At the r2SCAN meta-GGA level, β-AlH₃ shows a formation energy of -0.06 eV per atom. In the lab, AlH3 (Fd-3m) shows a formation enthalpy of -8.001 kJ/mol (powder, DSC). According to r2SCAN+rVV10, half-Heusler ZrPtSn has a formation energy of -1.15 eV per atom. At the r2SCAN meta-GGA level, tetragonal ZrPt₅Al₂ (P4/mmm) shows a formation energy of -1.06 eV per atom. According to r2SCAN+rVV10, orthorhombic Sr₂SnP₂ (Pnma) has a density of 3.95 g/cm³ and a cohesive energy of 3.85 eV/atom.